DFT results

When Zn2Sc3GaO8 (R-3m) is calculated with PBE, the conduction-band effective mass is 0.32 m_0.
Experimentally, the (111) surface of Cu2O (Pn-3m) has an ionisation energy of 5.78 eV ((111) face, 90 K, 6 eV laser photoemission). We ran PBEsol on the (111) facet of cubic Cu$_{2}$O (cuprous oxide) (Pn$\bar{3}$m) (slab thickness = 7.4 Å) and found that its VBM depth below vacuum is 4.91 eV.
When a sheet of HSnPO3 (Cc) (2 layers) is calculated with r²SCAN+rVV10, the theoretical energy band gap is 3.98 eV.
We ran PBE on silver incorporated on the magnesium sublattice (AgMg) (site 1 of 3) in rhombohedral PbMg$_{3}$Se$_{2}$Te$_{2}$ (R3m) (site fraction 1/12) and found that its cell parameter a is 4.145 Å, its c-axis lattice parameter is 41.77 Å, its mean distance between the dopant and its 6 nearest neighbours is 2.924 Å and its relative variation of the volume per atom is 0.039 %.
When CdS (wurtzite, P63mc) is measured, the work function is 4.4 eV (n-type). When a (110)-oriented rock-salt cadmium sulfide surface (Fm$\bar{3}$m) (slab thickness = 9.5 Å) is calculated with PBE, the vacuum work function is 4.95 eV.
When orthorhombic NiGe (Pnma) is calculated with PBE, the E$_{form}$ is -0.26 eV/atom.
We ran RPBE on tetragonal CaMnSi (P4/nmm) and found that its magnetic moment is 0.69 μB per atom.
When neutral antisite lead on the tin sublattice (PbSn) in tetragonal SnPbO$_{2}$ (P4/nmm) (32-atom host supercell) is calculated with rev-vdW-DF2, the mean radial displacement of the defect's first coordination shell (positive outward) is 0.079 Å and the displacement d$_{max}$ of the most displaced host atom is 0.079 Å.
We ran PBEsol on monoclinic Pt$_{2}$GeSi (P2$_{1}$/m) and found that its E$_{form}$ is -0.62 eV/atom.
When MgAg2 (Cmcm) is calculated with LDA, the density of electronic states g(E) within roughly 0.4 eV on either side of the Fermi level is 0.316 states/eV per atom.
When a 2D slab of trigonal InGaSSe (P3m1) (3L) is calculated with PET-OMat-S+D3(BJ) (machine-learned potential), the cleaving energy is 0.30 J m⁻².
When Sr4SeS3 (Pm-3m) is calculated with r²SCAN+D3(BJ), the longitudinal sound velocity v$_{l}$ (polycrystalline) is 5.043 km/s, the shear sound speed (polycrystalline) is 2.997 km/s and the Debye temperature from elastic wave velocities is 325.3 K.
We ran PBE on a (0001)-oriented covellite copper(II) sulfide surface (P6$_{3}$/mmc) (slab thickness = 21.6 Å) and found that its vacuum work function is 3.75 eV.
We ran PBE on orthorhombic SiSn (Pmma) and found that its volume per atom is 27.7 Å3/atom.
When indium incorporated on the lead sublattice (InPb) in rhombohedral PbZnS$_{2}$ (R$\bar{3}$m) (-4.5% biaxial strain in the (0001) plane (indexed on the ordered cell), 1 in 8) is calculated with rev-vdW-DF2, the energy of substitution is 0.16 eV.
We ran HSE06@PBE on the (11-20) surface of InGaS3 (R3c) (12.7 Å film) and found that its CBM depth below vacuum is 4.90 eV.
When a neutral vacancy on the oxygen sublattice (VO) in orthorhombic NaOH (sodium hydroxide) (Pbcm) (24-atom host supercell) is calculated with r²SCAN, the theoretical maximum gap around the Fermi energy is 4.693 eV and the theoretical gap between the highest occupied and lowest unoccupied levels is 4.693 eV.
When hydrogen incorporated on the oxygen sublattice (HO) in tetragonal ZrO$_{2}$ (zirconia) (P4$_{2}$/nmc) (site fraction 1/16) is calculated with r²SCAN, the net spin magnetisation per cell is 1 μ_B and the maximum atom-resolved spin moment is 0.221 μ_B.
When a 2D slab of GeI$_{2}$ (germanium diiodide) is calculated with HSEsol, the VBM depth below vacuum is 6.58 eV.
We ran PBEsol on tetragonal AuCuBi (P4/nmm) and found that its density of electronic states g(E) within roughly 0.2 eV on either side of the Fermi level is 0.375 states/eV per atom.
We ran PBEsol on In4GaAs2Sb3 (Cm) and found that its E$_{form}$ is -0.12 eV/atom.
When the (110) surface of Co3Pd (Pmmm) (4.1 Å film) is calculated with PBEsol, the mean nearest-neighbour (NN) spacing is 2.393 Å, the film thickness (nucleus to nucleus) is 2.252 Å and the minimum distance between any two atoms is 2.336 Å.
We ran PBEsol on a 2D slab of HfSn$_{2}$Te$_{4}$SSe and found that its density of electronic states g(E) within roughly 0.4 eV on either side of the Fermi level is 0.303 states/eV per atom and its ΔE$_{mix}$ vs. isostructural 2D HfSn$_{2}$S$_{5}$Se and 2D HfSn$_{2}$Te$_{5}$Se is -25.51 meV/atom.
We ran PBEsol on a 2D slab of Sb$_{2}$Se$_{3}$ (antimony selenide) and found that its mean nearest-neighbour (NN) spacing is 2.629 Å, its vertical distance between the top and bottom atoms is 6.959 Å, its cell parameter a is 3.926 Å, its length of lattice vector b is 14.15 Å and its mean nearest-neighbour distance of Se is 2.635 Å.